First-principles data

Compound & Space group & System & Theory & Remark & Result & measured \\
\hline
AuLi & I41/amd & - & DFT-r2SCAN & - & lowest zone-center optical phonon frequency (negative if imaginary) 80.27 cm^-1 & - \\
HgZn2S2Te & Imm2 & - & DFT-PBEsol & - & lowest zone-center optical phonon frequency (negative if imaginary) 27.99 cm^-1; average lattice thermal conductivity at 300 K 1.848 W/mK; isotropic average of the lattice thermal conductivity tensor at 300 K in the absence of isotopic disorder 1.876 W/mK & - \\
Ba2As2O7 & Imma & - & SevenNet-l3i5 (machine-learned potential) & - & lowest zone-center optical phonon frequency (negative if imaginary) -136.7 cm^-1 & - \\
Ga$_{3}$B$_{4}$P$_{7}$ & I$\bar{4}$m2 & under 3 GPa & DFT-r2SCAN & - & lowest zone-center optical phonon frequency (negative if imaginary) 85.99 cm^-1 & - \\
CoMnO$_{3}$ & R3 & using the CoNbO$_{3}$ cell parameters & DFT-r2SCAN & doubtful: the run may have ended in a false, metastable or unconverged electronic or spin state & lowest zone-center optical phonon frequency (negative if imaginary) 119.6 cm^-1 & - \\
Zr$_{2}$HgN & Cmcm & using the Zr$_{2}$ZnN cell parameters & DFT-r2SCAN & - & lowest zone-center optical phonon frequency (negative if imaginary) 54.07 cm^-1 & - \\
KGaSnSeS$_{3}$ & P1 & using the KGaGeSeS$_{3}$ cell parameters & DFT-r2SCAN & - & lowest zone-center optical phonon frequency (negative if imaginary) 61.71 cm^-1 & - \\
Be$_{2}$Zn$_{3}$Se$_{4}$Te & R3m & - & DFT-r2SCAN & - & lowest zone-center optical phonon frequency (negative if imaginary) 41.05 cm^-1; average lattice thermal conductivity at 300 K 15.40 W/mK; lattice thermal conductivity κ$_{⊥}$ (normal to c) at 300 K 17.37 W/mK; isotropic average of the lattice thermal conductivity tensor at 300 K in the absence of isotopic disorder 16.45 W/mK & - \\
tetragonal YC2 & I4/mmm & +2% uniaxial strain along [110] & DFT-PBEsol & - & lowest zone-center optical phonon frequency (negative if imaginary) 302.3 cm^-1 & - \\
PoCl & C2/m & +2.25% biaxial (001) strain at constant perpendicular cell length & rVV10 & - & lowest zone-center optical phonon frequency (negative if imaginary) 28.92 cm^-1 & - \\
Mg$_{2}$SnGeN$_{4}$ & Pmn2$_{1}$ & - & DFT-r2SCAN & - & lowest zone-center optical phonon frequency (negative if imaginary) 107.5 cm^-1; direction-averaged optical dielectric constant 5.123; mean long-wavelength refractive index 2.263 & - \\
Na$_{3}$NbS$_{2}$Se$_{2}$ & Fmm2 & - & DFT-r2SCAN & - & lowest zone-center optical phonon frequency (negative if imaginary) 44.45 cm^-1 & - \\
In$_{2}$Sb & C2/m & - & DFT-PBEsol & - & lowest zone-center optical phonon frequency (negative if imaginary) 20.06 cm^-1 & - \\
1T-SnSe$_{2}$ & - & biaxially strained by -1.5% in the (0001) plane & r²SCAN+D3(BJ) & - & lowest zone-center optical phonon frequency (negative if imaginary) 122.7 cm^-1; average lattice thermal conductivity at 300 K 8.249 W/mK; lattice thermal conductivity κ$_{⊥}$ (normal to c) at 300 K 11.77 W/mK; c-axis component of the lattice thermal conductivity tensor at 300 K 1.213 W/mK; isotropic average of the lattice thermal conductivity tensor at 300 K in the absence of isotopic disorder 8.437 W/mK & unstrained SnSe2 (P-3m1): thermal conductivity = 6.9 W/(m K) (single crystal, in the basal plane, 300 K, laser flash), thermal conductivity = 0.9 W/(m K) (single crystal, along c, 300 K, laser flash) \\
K$_{2}$SrGeCl$_{6}$ & R3 & - & DFT-r2SCAN & - & lowest zone-center optical phonon frequency (negative if imaginary) 56.19 cm^-1; direction-averaged optical dielectric constant 2.898; mean long-wavelength refractive index 1.702; optical anisotropy Δn (n$_{e}$ − n$_{o}$) -0.009 & - \\
La2CrNiO6 & R-3 & - & PET-OMat-S (machine-learned potential) & - & lowest zone-center optical phonon frequency (negative if imaginary) 58.83 cm^-1 & - \\
SbInS$_{3}$ & R3c & - & MACE-MPA-0 (machine-learned potential) & - & lowest zone-center optical phonon frequency (negative if imaginary) 36.07 cm^-1 & - \\
Mg$_{2}$CdZn$_{2}$S$_{5}$ & I$\bar{4}$m2 & +3% biaxial (001) strain at constant perpendicular cell length & DFT-PBEsol & - & lowest zone-center optical phonon frequency (negative if imaginary) 49.87 cm^-1; direction-averaged optical dielectric constant 5.286; mean long-wavelength refractive index 2.299; optical anisotropy Δn (n$_{e}$ − n$_{o}$) -0.041 & - \\
Ag$_{2}$CdHfS$_{2}$Te$_{2}$ & Fmm2 & - & DFT-PBEsol & - & lowest zone-center optical phonon frequency (negative if imaginary) 23.19 cm^-1 & - \\
stannite-type Cu$_{2}$HgGeS$_{4}$ & - & - & DFT-r2SCAN & - & lowest zone-center optical phonon frequency (negative if imaginary) 44.46 cm^-1 & - \\
Ti$_{2}$Se & P6$_{3}$/mmc & biaxially strained by -3.6% in the (0001) plane & rev-vdW-DF2 & - & lowest zone-center optical phonon frequency (negative if imaginary) 95.52 cm^-1 & - \\
LiNbO3-type ZnTiO$_{3}$ & R3c & biaxially strained by -1.5% in the (0001) plane & DFT-PBEsol & - & lowest zone-center optical phonon frequency (negative if imaginary) 129.2 cm^-1; direction-averaged optical dielectric constant 6.140; mean long-wavelength refractive index 2.478; optical anisotropy Δn (n$_{e}$ − n$_{o}$) -0.109 & - \\
MgZnSe$_{2}$ & Pmn2$_{1}$ & - & PET-OMat-S+D3(BJ) (machine-learned potential) & - & lowest zone-center optical phonon frequency (negative if imaginary) 44.50 cm^-1; average lattice thermal conductivity at 300 K 4.593 W/mK; isotropic average of the lattice thermal conductivity tensor at 300 K in the absence of isotopic disorder 4.693 W/mK & - \\
F & I4/m & - & HSE06+D3(BJ) & - & lowest zone-center optical phonon frequency (negative if imaginary) -33.29 cm^-1 & - \\
FrGaTe$_{2}$ & P6$_{3}$/mmc & - & DFT (LDA) & - & lowest zone-center optical phonon frequency (negative if imaginary) 23.55 cm^-1 & - \\
Sn$_{2}$AsI & R$\bar{3}$m & - & PET-OMAD-S (machine-learned potential) & - & lowest zone-center optical phonon frequency (negative if imaginary) 45.62 cm^-1 & - \\
V$_{5}$Pb & Cmmm & - & HSE12s & - & lowest zone-center optical phonon frequency (negative if imaginary) 129.7 cm^-1 & - \\
AcScTeO$_{6}$ & P312 & - & DFT-r2SCAN & - & lowest zone-center optical phonon frequency (negative if imaginary) 94.02 cm^-1 & - \\
SrCuGe3 & I4mm & on the lattice of SrPtGe3 & DFT-HSE06 & - & lowest zone-center optical phonon frequency (negative if imaginary) 91.64 cm^-1 & - \\
CsSrIrH$_{6}$ & F$\bar{4}$3m & - & DFT-r2SCAN & - & lowest zone-center optical phonon frequency (negative if imaginary) 67.12 cm^-1; direction-averaged optical dielectric constant 3.363; mean long-wavelength refractive index 1.834; optical anisotropy Δn (n$_{e}$ − n$_{o}$) 0.000 & - \\
rhombohedral graphite (C) & R-3m & at 1.5 GPa & GFN1-xTB (tight binding) & - & lowest zone-center optical phonon frequency (negative if imaginary) 760.2 cm^-1 & - \\
Hf$_{2}$TiTe$_{6}$ & P$\bar{3}$m1 & biaxially strained by +1% in the (0001) plane & r²SCAN+D3(BJ) & - & lowest zone-center optical phonon frequency (negative if imaginary) 18.34 cm^-1 & - \\